Calculated properties

Mg₂CdZnS₄ (R3̄m, #166) by DFT-PBEsol -> ε_s 26.5
Hf3TiSSe7, sheet, +1% biaxial strain in its plane by PET-MAD-S 1.6 (machine-learned potential) -> strain energy E_s 2.019 meV per atom, mean in-plane 2D stress (positive = tensile) 0.796 N/m
In4AlSb5 (R3m) by PET-MAD-S 1.6 (machine-learned potential) -> formation energy per atom -0.23 eV/atom
lanthanum aluminate (LaAlO₃) (P6₃/mmc, #194) by DFT-PBE -> average volume per atom 13.8 Å³ per atom [observed: LaAlO3 (Pm-3m): volume 11.11 Å³/atom (diffraction)]
Re₃MoO₁₂ (Im3̄m, #229) by DFT (r2SCAN) (remark: doubtful: it includes the strain energy of another functional's geometry) -> formation energy per atom -1.77 eV/atom
RuCo₂NiSi₈ (Cm, #8), sheared by +0.75% between the [010] and [001] axes by MACE-MPA-0 (machine-learned potential) -> strain energy E_s 0.128 meV per atom, shear stress σ_s 0.404 GPa
wurtzite AlAs (P63mc), on the lattice of GaAs by r2SCAN+D3(BJ) -> calculated min. direct gap 2.365 eV [observed: unstrained AlAs (F-43m): smallest direct gap 3.02 eV (at room temperature)]
Al₂GaN₃ (Cm, #8) by DFT-PBEsol -> mean distance between the aluminum site and the 4 closest atoms 1.898 Å
Ta₂TiC₃ (C2/m, #12), ε_[100] = -4.5%, uniaxial by CHGNet 0.3.0 (machine-learned potential) -> average volume per atom 10.8 Å³ per atom
VMoBr₆ (P3̄1m, #162) by RPBE -> net magnetic moment μ 0.51 μB per atom
VPt₂Se₄Te₂ (P3̄m1, #164) by PBE+D3(BJ) -> average volume per atom 21.6 Å³ per atom
GaAlO₃ (R3̄, #148), ε_[112̄0] = -1%, uniaxial by DFT-PBE -> average strain perpendicular to the loading direction 0.280 %